Computed values

Compound	Symmetry	System	experiment	Functional	Remark	Result
ordered Hf0.75Zr0.25O2	P-4m2, no. 115	(001) biaxial strain, ε_∥ = +2.4%, ε_⊥ = 0	-	PBE0@PBE	-	theoretical minimum vertical band gap 6.820 eV
Y2SiGeO7	Cm, no. 8	-3% [010] uniaxial strain	-	MACE-MPA-0 (machine-learned potential)	-	cell volume per atom 13.8 A^3/atom
alpha-Si3N4	P31c	-	optical gap = 5.6 eV (powder, diffuse reflectance edge)	TPSS	-	theoretical band-gap energy 4.72 eV
SnSi3C2Ge2	P3m1	-	-	PET-OMat-S (machine-learned potential)	-	bulk modulus B_0 94 GPa
SnO2	P6222	-	-	MACE-MPA-0 (machine-learned potential)	-	ΔE (vs. P3221 phase) 47.24 meV atom⁻¹
zirconium(IV) telluride	Pa-3, no. 205	-	ZrTe2 (P-3m1): formation enthalpy = -294.1 kJ/mol (powder, 298.15 K, fluorine combustion calorimetry)	r2SCAN	doubtful: it includes the strain energy of another functional's geometry	formation energy -0.76 eV atom⁻¹
indium zinc sulfide	-	two-dimensional crystal, +3% uniaxial strain along the shortest lattice vector	-	LDA	doubtful	work function 6.70 eV
GaAlO3	R-3	-	-	PBE+D3(BJ)	-	cell volume per atom 9.4 A^3/atom
AlTiBi2O6	Fm-3m, no. 225	-	-	PBE	doubtful	DOS within ~0.2 eV of E_F 0.330 states/eV per atom
ordered Al0.75In0.25P	Amm2, no. 38	-	-	PBE	-	lowest optical phonon frequency at Γ (imaginary shown as negative) 67.95 1/cm; one-third of the trace of the high-frequency dielectric tensor 8.760
Ca2LaTaN4	I-4m2	at 6 GPa	-	WC	doubtful	DOS within ~0.2 eV of E_F 0.053 states/eV per atom
InSnCuAu	P3m1, no. 156	-	-	PET-MAD-S 1.6 (machine-learned potential)	-	bulk modulus B_0 80 GPa